Computed values

When lithium yttrium tetrafluoride (LiYF₄) (space group P4/mmm) is calculated with DFT-PBEsol (remark: without LO-TO splitting), the top zone-centre optical mode is 430 1/cm. Measurements on LiYF4 (I41/a) find a highest zone-centre phonon of 447 cm⁻¹ (Raman).

When FePtF₆ (space group R3̄) is calculated with DFT-HSE06, the max. atomic spin moment ms is 4.171 μ_B.